CsCl-type RhGd
functional: PBE0
volume per atom: 20.7 Å3/atom
observed: volume 20.27 Å³/atom (diffraction)

monoclinic LiBO₂
functional: PBE0
calculated band gap E_g: 7.87 eV
observed: optical gap 7.56 eV (vacuum-UV transmission cutoff)

YAP (AlYO₃)
functional: vdW-DF3-opt2
unit-cell edge length a: 5.335 Å
b: 7.394 Å
c lattice constant: 5.188 Å
observed: a = 3.68 Å (perovskite, cubic or pseudocubic cell, on the paper's own axes)

rock-salt VN [Fm-3m, #225]
functional: optB88-vdW
formation enthalpy: -1.18 eV atom⁻¹
observed: formation enthalpy -217.2 kJ/mol (298 K)